r²SCAN predicts that a Cu2CdSiS4(001) slab (space group No. 121) has a VBM depth below vacuum of 5.11 eV.
r²SCAN+rVV10 predicts that the (001) surface of MgScAlO4 (space group P21/m) has a VBM depth below vacuum of 6.97 eV.
r²SCAN+rVV10 gives a Mg3Te2Se(100) slab (space group No. 36) a VBM depth below vacuum of 6.35 eV.
r²SCAN predicts that a Ba2ZnS3(013) slab (space group No. 62) has a VBM depth below vacuum of 4.62 eV.
r²SCAN predicts that a Sr2TmNbO6(100) slab (space group No. 44) (remark: 4f levels left out) has a VBM depth below vacuum of 5.65 eV.
r²SCAN gives a PbAs2O6(0001) slab (space group No. 162) a VBM depth below vacuum of 5.63 eV.
r²SCAN+rVV10 gives a (0001) slab of ecandrewsite (zinc metatitanate) a VBM depth below vacuum of 6.61 eV.
r²SCAN predicts that a BaSr2Ti2O7(001) slab (space group No. 139) has a VBM depth below vacuum of 3.94 eV.
r²SCAN gives a RbNa2NbO4(101) slab (space group No. 121) a VBM depth below vacuum of 4.82 eV.
r²SCAN predicts that a BiMg2GaN4(010) slab (space group No. 31) has a VBM depth below vacuum of 4.95 eV.
r²SCAN+D4 predicts that a GeAs2Te4(0001) slab (space group No. 166) has a VBM depth below vacuum of 4.85 eV.
r²SCAN predicts that the (10-1) surface of La2GaN3 (space group C2/c) has a VBM depth below vacuum of 3.37 eV.
r²SCAN+rVV10 gives an Al4SiO8(20-1) slab (space group No. 12) a VBM depth below vacuum of 8.51 eV.
r²SCAN+rVV10 predicts that a bixbyite-type dithallium trioxide(111) slab has a VBM depth below vacuum of 6.52 eV.
r²SCAN+rVV10 gives a LiAgCl4(100) slab (space group No. 15) a VBM depth below vacuum of 7.99 eV.
Experiment gives the (110) surface of GaP (F-43m) an ionisation energy of 6.01 eV ((110) face). r²SCAN+rVV10 gives a zinc-blende gallium monophosphide(110) slab (space group No. 216) a VBM depth below vacuum of 5.55 eV.
r²SCAN predicts that a BaMg2F6(201) slab (space group No. 62) has a VBM depth below vacuum of 7.57 eV.
r²SCAN+rVV10 predicts that a RbSnP(21-30) slab (space group No. 186) has a VBM depth below vacuum of 2.87 eV.
r²SCAN gives a CuVF6(010) slab (space group No. 2) a VBM depth below vacuum of 7.43 eV.
r²SCAN gives a K4MnBr6(11-20) slab (space group No. 167) a VBM depth below vacuum of 5.18 eV.
r²SCAN predicts that a cubic antiperovskite Ca3SbN(110) slab has a VBM depth below vacuum of 1.95 eV.
r²SCAN+rVV10 predicts that a Sr3AlAs3(001) slab (space group No. 64) has a VBM depth below vacuum of 3.59 eV.
r²SCAN+rVV10 predicts that the (001) surface of Cu2HgSiS4 (space group I-42m) has a VBM depth below vacuum of 5.13 eV.
r²SCAN gives an Ag2HgSiS4(001) slab (space group No. 121) a VBM depth below vacuum of 5.20 eV.